Simulation summary

At the DFT (PBEsol) level, intermetallic TaCu2 (P6/mmm) shows a c13 of 106.4 GPa, a c33 of 388.9 GPa, a c44 of 57.40 GPa, a direction-averaged Drude plasma frequency of 4.863 eV, a Drude ħω_p (ab-plane component) of 2.758 eV and a c-axis Drude plasma frequency of 7.466 eV.
According to SevenNet-l3i5 (machine-learned potential), SrRh2B2N (I4/mmm) has a formation energy per atom of -0.7 eV atom⁻¹.
According to r2SCAN+D3(BJ)-ATM, ordered Ba0.5Sr0.5Te (R-3m) has a lowest zone-center optical phonon frequency (negative if imaginary) of 80.75 cm-1, a mean electronic dielectric constant ε_∞ of 5.394, a static refractive index n(0) averaged over directions of 2.322 and a Δn (n_e − n_o) of 0.006.
At the hybrid DFT (HSE06) level, magnesium silicon phosphide (Cm) shows a calculated lowest direct bandgap of 1.003 eV. When MgSiP2 (chalcopyrite, I-42d) is measured, the band gap is 2.34 eV (UV-vis-NIR transmittance).
At the DFT (PBEsol) level, rubidium barium arsenide (RbBaAs) (F-43m) shows a Hill-averaged shear modulus G_H of 9.32 GPa, a Young's modulus (Voigt–Reuss–Hill average) of 24.59 GPa, a c11 of 41.94 GPa, a c12 of 12.96 GPa and a c44 of 6.89 GPa.
According to DFT (r2SCAN), Ta3WCo2 (Fmm2) has a largest W–ligand distance in the first coordination shell of 3.226 Å.
According to rVV10, Ge3Sc2Se2Te4 (R3m) (remark: without LO-TO splitting) has a highest optical phonon frequency at Γ of 245 cm-1.
According to DFT (PBEsol), L11 PtCu (R-3m) (under 3 GPa pressure) has a lowest zone-center optical phonon frequency (negative if imaginary) of 117.7 cm-1.
At the hybrid DFT (HSE06) level, intermetallic ZrMoZn4 (F-43m) ((111) plane strained biaxially by +1%) shows an atomic volume of 15 Å3/atom.
According to DFT (LDA), intermetallic PdPt5Ag2 (Immm) ([001] axis strained uniaxially by +1.6%) has a density of electronic states g(E) within roughly 0.2 eV on either side of the Fermi level of 0.981 states/eV per atom.
According to hybrid DFT (HSE06), intermetallic IrCu2Al4 (Cmmm) has a formation energy per atom of -0.5 eV atom⁻¹.
At the r2SCAN+D3(BJ) level, HfZrS3Se (Pm) (+1% uniaxial strain along [001]) shows a lowest zone-center optical phonon frequency (negative if imaginary) of 63.74 cm-1.
At the DFT (r2SCAN) level, CsHF (C2/m) (under 3 GPa pressure) shows an atomic volume of 19 Å3/atom.
According to DFT (PBEsol), yttrium zirconium tin carbide (YZrSnC) (P-6m2) (fixed ScZrSnC cell) has a phonon resistivity ρ_ph perpendicular to c at room temperature of 11.62 μΩ·cm, a phonon resistivity ρ_ph parallel to c at room temperature of 99.62 μΩ·cm, an electron-phonon coupling parameter of 0.219 and an electronic mean free path at room temperature of 12.71 nm.
At the DFT (r2SCAN) level, intermetallic NbRh (P4/mmm) ((100) plane strained biaxially by +0.8%) shows a unit-cell parameter c of 3.881 Å, a ρ_calc of 10.30 g/cm3, a mean nearest-neighbour (NN) spacing of 2.799 Å, a shortest Rh–neighbor distance in the first coordination shell of 2.799 Å, a largest Rh–ligand distance in the first coordination shell of 2.872 Å and a strain component in the direction normal to (100) of -0.629 %. As measured, unstrained NbRh (P4/mmm) has a = 2.842, c = 3.809 Å (diffraction).
At the hybrid DFT (HSE06) level, Lu2NS (R3m) shows an atomic volume of 17 Å3/atom.
At the SG4 level, cesium lutetium oxide (CsLuO2) (R-3m) shows a harmonic average of the effective mass of holes over crystal directions of 1.060 m_0.
At the SevenNet-0 (machine-learned potential) level, intermetallic ScPt2In (Cmcm) shows a formation energy per atom of -1.0 eV atom⁻¹.
According to MS2, ordered Si0.5Ge0.5 (Pmma) has a calculated VBM–CBM gap of 0.7 eV. Experimentally, Si0.5Ge0.5 (alloy, amorphous) has an optical gap of 1.43 eV (film, hydrogenated a-Si,Ge:H, about 50 at.% Ge, magnetron sputtered, Tauc plot).
According to SevenNet-0 (machine-learned potential), BaCaNi (P21/m) (+2% uniaxial strain along [100]) (remark: doubtful: it relaxed to a cell whose proportions differ from the given one's by over 8%) has a strain energy of 0.679 meV atom⁻¹ and a uniaxial stress σ (positive in tension) of 0.314 GPa.
According to DFT (LDA), intermetallic Zr2RuZn (P4/mmm) has a density of electronic states g(E) within roughly 0.2 eV on either side of the Fermi level of 0.488 states/eV per atom.
According to DFT (PBEsol), ordered Ga0.25Al0.75N (P-4m2) ((001) plane strained biaxially by -3.6%) has an atomic volume of 10 Å3/atom.
At the DFT (r2SCAN) level, intermetallic ZrPt2Ag (I4/mmm) shows a room-temperature resistivity of 10 μΩ·cm.
At the DFT (LDA) level, ordered Mg0.4Cd0.6S (R-3m) ((10-10) plane strained biaxially by -2%) shows a calculated VBM–CBM gap of 0.8 eV.